Simulation summary

At the HSE06 level, Y$_{6}$InBiO$_{2}$ [Fm$\bar{3}$m] (-0.5% uniaxial strain along [110]) shows a lowest optical-branch frequency at the BZ center (negative for an imaginary mode) of 66.48 cm^-1.
At the r2SCAN level, OsRuSe$_{4}$ [P2$_{1}$/c] shows a bulk modulus B$_{0}$ of 161 GPa.
According to PBEsol, Ir$_{5}$In [P$\bar{6}$2m] has a bulk modulus B$_{0}$ of 265 GPa.
At the SCAN0 level, Rb2TiCl4Br2 [I4/mmm] (+2.4% biaxial strain in the (001) plane, other dimensions held) shows a theoretical band gap E$_{g}$ of 4.07 eV.
According to HISS+SOC, TaRu2 [P63/mmc] has a theoretical band gap E$_{g}$ of 0.00 eV.
According to r2SCAN, Y$_{4}$AsS$_{3}$ [I4/mmm] (on the lattice of Y4SbS3) has a density of states within about 0.2 eV of the Fermi energy of 0.422 states/eV per atom.
At the optB88-vdW level, MgPd$_{2}$Al [Fm$\bar{3}$m] (remark: doubtful: it includes the strain energy of another functional's geometry) shows a formation energy of -0.81 eV per atom.
According to r2SCAN, K2TlTaSe4 [I-42m] (-1.2% biaxial strain in the (001) plane) has a static ε$_{r}$ of 12.6.
At the PBEsol level, Sn$_{2}$Si$_{2}$CGe$_{3}$ [Amm2] (at 4 GPa) shows a volume per atom of 20.3 Å³/atom.
According to HSE06, BaAg$_{2}$HfSe$_{3}$S [P1] has a theoretical band gap E$_{g}$ of 1.91 eV.
According to GFN1-xTB (tight binding), ordered Si$_{0.5}$Sn$_{0.25}$Ge$_{0.25}$ [Cc] has a volume per atom of 24.6 Å³/atom.
Experiment gives Pd (Fm-3m) a volume of 14.75 Å³/atom (diffraction). According to r2SCAN, palladium has a volume per atom of 14.9 Å³/atom.
According to HSE06+D3(BJ), sulfuric anhydride [P2$_{1}$/c] (+1.5% biaxial strain in the (001) plane) has a theoretical band gap E$_{g}$ of 7.71 eV.
According to MACE-MPA-0 (machine-learned potential), VCrPt4 [Pmmm] has an ω$_{max}$(Γ) of the simulation cell of 223.1 cm^-1.
At the MACE-MPA-0 (machine-learned potential) level, HfNb$_{2}$C$_{3}$ [P$\bar{3}$m1] (remark: without LO-TO splitting) shows a highest phonon wavenumber at q = 0 (without LO–TO splitting) of 576 cm^-1.
According to LDA, CdY2Ag [P4/mmm] has a formation energy of -0.38 eV per atom.
According to optB88-vdW, In$_{2}$ZrN$_{2}$ [R$\bar{3}$m] has a directionally averaged hole effective mass (harmonic mean) of 0.179 m0.
According to PBEsol, Zn2Si2PAs3 [C2] has a formation energy of -0.21 eV per atom.
At the MACE-MPA-0 (machine-learned potential) level, Cd2Zn3S2Se3 [Imm2] (-2.25% uniaxial strain along [010]) shows a strain energy per atom of 2.357 meV/atom and a stress along the uniaxial loading direction (positive for tension) of -1.384 GPa.
At the PBEsol level, TaNiSi$_{4}$ [R$\bar{3}$m] shows a density of states within about 0.2 eV of the Fermi energy of 0.441 states/eV per atom, a G$_{H}$ of 73.40 GPa, a polycrystalline Young's modulus (Hill) of 191.2 GPa, a c$_{11}$ of 226.8 GPa, a c$_{12}$ of 128.0 GPa and a c$_{13}$ of 105.1 GPa.
According to PBEsol, ordered Cs$_{0.75}$Rb$_{0.25}$I [Cmmm] has a lowest optical-branch frequency at the BZ center (negative for an imaginary mode) of 19.74 cm^-1, a direction-averaged optical dielectric constant of 2.874 and a n$_{∞}$ (orientational average) of 1.695.
At the r2SCAN level, PtNiCu$_{2}$ [P4/mmm] shows a volume per atom of 12.2 Å³/atom.
At the PBEsol level, Ni3InSi2 [P6/mmm] shows a ρλ figure of merit for basal-plane transport of 23.01 10⁻¹⁶ Ω m², a c-axis resistivity–mean free path product of 8.434 10⁻¹⁶ Ω m², a ν$_{VRH}$ of 0.286, a polycrystalline P-wave velocity of 6.236 km/s, a speed of sound (shear waves, polycrystal) of 3.414 km/s and a Debye temperature from elastic constants of 473.8 K.
At the PBEsol level, TiVP [Pmmn] shows an electrical resistivity at 300 K of 37.2 μΩ-cm.